DFT results

According to rev-vdW-DF2, chalcostibite CuSbS2 [Pnma] has a formation energy of -0.30 eV per atom. In the lab, it shows a formation enthalpy of -126.9 kJ/mol (powder, 298 K, EMF with a Cu+ solid electrolyte).